First-principles data

At the r²SCAN level, trigonal AlB2P2As in P3m1, no. 156 ((10-10) in-plane biaxial strain of +3%) shows a density of states within about 0.2 eV of the Fermi energy of 0.115 states/eV per atom, a strain energy of 22.91 meV per atom and a mean biaxial stress (tension positive) of 7.808 GPa.
At the DFT-LDA level, hexagonal close-packed ruthenium (pressurized to 8 GPa) shows a density of states within about 0.2 eV of the Fermi energy of 0.739 states/eV per atom and a Fermi velocity averaged over the Fermi surface of 7.237 10⁵ m/s.
According to GGA-PBE, monoclinic CoPtNi6Si4 in Pm, no. 6 (+0.8% [010] uniaxial strain) has a computed electronic band gap of 0.00 eV.
At the DFT-LDA level, Pb3Ge2S5 in R-3m shows a V/N of 22.0 Å³/atom.
According to GW (G0W0 from PBE), Sr3PCl3 in Pm-3m has a computed electronic band gap of 2.84 eV.
At the PET-OMat-S (machine-learned potential) level, tetragonal NaCuSe in P4/nmm, no. 129 shows a formation energy of -0.60 eV/atom.
At the GGA-PBE level, orthorhombic W2MoS9 in Cmmm, no. 65 shows a density of states within about 0.4 eV of the Fermi energy of 0.604 states/eV per atom.
According to GGA-PBEsol, WFeCu2Sb2 in P4mm (+4.5% uniaxial strain along [110]) (remark: doubtful: the average over energy may be far from the value at the Fermi level itself, and can even change the other way) has a density of states within about 0.4 eV of the Fermi energy of 0.736 states/eV per atom.
At the vdW-DF-cx level, monoclinic Ni3Al4 in C2/m, no. 12 ([001], [010] shear strain component = +1.5%) shows a computed electronic band gap of 0.00 eV.
At the B3LYP level, monoclinic InAlS3 in Cm, no. 8 (-3% [010] uniaxial strain) shows a computed min. direct gap of 3.034 eV.
At the PBE+U level, orthorhombic BaYMnO4 in Pnma, no. 62 shows a highest spin moment of any atom of 3.730 Bohr magnetons.
According to GGA-PBE, zinc-blende cadmium telluride in F-43m, no. 216 has a V/N of 35.9 Å³/atom. Experiment gives CdTe (F-43m) a volume of 34.01 Å³/atom (diffraction).
According to GGA-PBE, rhombohedral Cs2SiCl3I3 in R3m, no. 160 (remark: doubtful: it includes the strain energy of another functional's geometry) has a formation energy of -1.24 eV/atom.
At the r²SCAN level, hexagonal ReB2 in P63/mmc (at 6 GPa) shows a ΔV/V0 of -1.637 %.
According to r²SCAN, tetragonal arsenic dioxide in P4_2/mnm, no. 136 has a mass density of 5.444 g cm⁻³, an average distance from each atom to its closest neighbor of 1.980 Å, a lattice constant a of 4.613 Å, a c-axis length of 3.066 Å and an average of the 6 shortest interatomic distances from the As site of 1.992 Å.
According to GGA-PBEsol, monoclinic silicon in C2/m, no. 12 ((001) in-plane biaxial strain of +1.6%) has a lattice constant a of 14.04 Å, a unit-cell parameter b of 3.908 Å, a c-axis length of 6.268 Å, a mass density of 2.185 g cm⁻³, an average distance from each atom to its closest neighbor of 2.347 Å and a shortest Si–neighbor distance in the first coordination shell of 2.317 Å. Experiment gives unstrained Si (diamond type, Fd-3m) a density of 2.33 g/cm³.
According to PBE+U, orthorhombic RbMnTiF7 in Cmcm, no. 63 has a highest spin moment of any atom of 4.680 Bohr magnetons.
According to GGA-PBE, CuAu-ordered GaAlN2 in P-4m2 has a lattice constant a of 3.170 Å, a c-axis length of 4.466 Å, a mass density of 4.615 g cm⁻³ and an average distance from each atom to its closest neighbor of 1.924 Å.
At the LAK level, laffittite (AgHgAsS3) (-4.5% biaxial (001) strain at constant perpendicular cell length) shows a directionally averaged hole effective mass (harmonic mean) of 0.870 m₀.
At the rVV10 level, orthorhombic HfGeNb2O8 in Pmm2, no. 25 shows a V/N of 11.4 Å³/atom.
At the PBE+U level, monoclinic Ag2CoVO4 in P2/c, no. 13 shows a lattice constant a of 6.523 Å, a unit-cell parameter b of 6.083 Å, a c-axis length of 5.298 Å and a β (conventional cell) of 105.6 °.
According to HSE, tetragonal Ba3ZrOsO7 in I4mm, no. 107 (at the lattice parameters of Sr3ZrOsO7) (remark: doubtful: the run may have ended in a false, metastable or unconverged electronic or spin state) has a magnetization M of 0.08 Bohr magnetons per atom.
According to PET-OMat-S (machine-learned potential), trigonal BeZn2SSe2 in P3m1, no. 156 has a V/N of 20.5 Å³/atom.
According to GGA-PBEsol, monoclinic Hf2TiVO8 in P2, no. 3 (-2.4% [010] uniaxial strain) has a longest Hf–neighbour distance in the first coordination sphere of 2.096 Å and an average transverse strain of 1.052 %.
According to PW91, rhombohedral ordered Ga0.5Al1.5O3 in R3, no. 146 has a computed electronic band gap of 4.55 eV. When Ga0.5Al1.5O3 (alloy, R-3c) is measured, the band gap is 7.88 eV (film, XPS energy-loss onset).
At the GGA-PBE level, α-quartz silica shows a computed electronic band gap of 5.67 eV. In the lab, SiO2 (P3221) shows a band gap of 9.0 eV (quartz, approximate).
At the DFT-LDA level, trigonal Cd2ZnS3 in P3m1, no. 156 shows a V/N of 21.9 Å³/atom.
According to r²SCAN, cubic ThPtSn in F-43m, no. 216 has a directionally averaged hole effective mass (harmonic mean) of 0.175 m₀.
At the revPBE level, cubic zirconium nitride in Fm-3m, no. 225 (at the lattice parameters of NbN) shows a density of states within about 0.2 eV of the Fermi energy of 0.298 states/eV per atom.
At the GGA-PBEsol level, WC in Fm-3m (-0.5% biaxial strain in the (110) plane) (remark: without LO-TO splitting) shows a highest Γ-point phonon frequency of 444 cm-1.
According to HSEsol, monoclinic LuCN in C2/m, no. 12 has a computed electronic band gap of 1.78 eV.
According to rev-vdW-DF2, SiGe5C2 in P3m1 has a density of states within about 0.2 eV of the Fermi energy of 0.293 states/eV per atom.